Simulation summary

r2SCAN meta-GGA run on NiMn2O4 (Imma) finished: V/N = 10.4 Å³ per atom [experiment: NiMn2O4 (Fd-3m): volume = 10.77 Å³/atom (diffraction)]
r²SCAN+rVV10 run on Ba4SbAsO (#107) finished: V/N = 34.5 Å³ per atom
r2SCAN meta-GGA run on CaHf15Si16 (#8) finished: V/N = 17.2 Å³ per atom
r2SCAN meta-GGA run on Fe5Ni6Ga (Immm) finished: V/N = 11.3 Å³ per atom
HSE06 hybrid DFT run on α-La2S3 finished: V/N = 25.0 Å³ per atom [experiment: volume = 25.78 Å³/atom (diffraction)]
DFT (PBEsol) run on ZrTiC2 (#166) finished: V/N = 11.3 Å³ per atom
r2SCAN meta-GGA run on PtIn (#12) finished: V/N = 18.9 Å³ per atom
HSE06 hybrid DFT run on Ag16Ga8AlB7Se32 (#82) finished: V/N = 22.4 Å³ per atom
r2SCAN meta-GGA run on TaNb2Pd (#65) finished: V/N = 17.1 Å³ per atom
r2SCAN meta-GGA run on CaU2O6 (#164) finished: V/N = 13.1 Å³ per atom
r2SCAN meta-GGA run on CoPd7 (#139) finished: V/N = 14.6 Å³ per atom
r²SCAN+U run on Ni4TiGeO8 (#216) finished: V/N = 10.2 Å³ per atom